Within r²SCAN, NiCrB2 in Amm2 is found to have a mean atomic volume of 8.1 Å^3/atom.
Within r²SCAN+rVV10, SnLa3 in P6_3/mmc is found to have a main component Vzz of the lanthanum EFG tensor of -4.96 10²¹ V/m², an asymmetry parameter of the electric field gradient at the lanthanum site of 0.94 and a highest nuclear quadrupole resonance frequency of lanthanum-139 of 4.79 MHz.
Within PBEsol, at 300 K with vibrations, PrB2C2 in P4/mbm is found to have a V(300 K) from PBEsol including phonons of 11.17 Å^3/atom. Experiment gives it a volume of 11.07 Å³/atom (diffraction).
Within r²SCAN+rVV10, Ag2BeCl6 in C222 is found to have a formation energy from the elements of -0.91 eV per atom.
Within r²SCAN, RbTlWO4 in C2/m is found to have a crystal density of 6.17 g/cc, a formation energy with respect to competing phases of 4 meV/atom and an atomization energy per atom of 5.23 eV per atom.
Ti2O4·3H2O in C2 was studied in HSE, where its calculated Eg (direct) equals 5.04 eV.
KMgSb in P4/nmm was studied in HSE, where its calculated Eg (direct) equals 1.87 eV, its crystal density equals 3.20 g/cc and its formation energy with respect to competing phases equals -119 meV/atom.
Within r²SCAN+rVV10, InSiTe3 in R-3 is found to have a lowest optical phonon frequency of 41 cm⁻¹ and a max. Gamma-point phonon frequency (incl. LO/TO splitting) of 485 cm⁻¹.
Na3MoO3F3 in R3 was studied in DD-r²SCANH with spin-orbit coupling, where its smallest vertical gap relative to the band gap Eg, both from DD-r2SCANH equals 0.14 eV.
Within QSGW, AgLiI2 in I-42d is found to have an Eg^dir (QSGW) of 5.28 eV.
Within phonons alone in r²SCAN, at 300 K, LiOsBe3Si in R3m is found to have an electron MFP at 300 K from r²SCAN of 3.4 nm.
Mo3ThK2O12 in C2/c was studied in r²SCAN, where its mean atomic volume equals 15.4 Å^3/atom. In experiments on it, the volume is 15.38 Å³/atom (293 K, diffraction).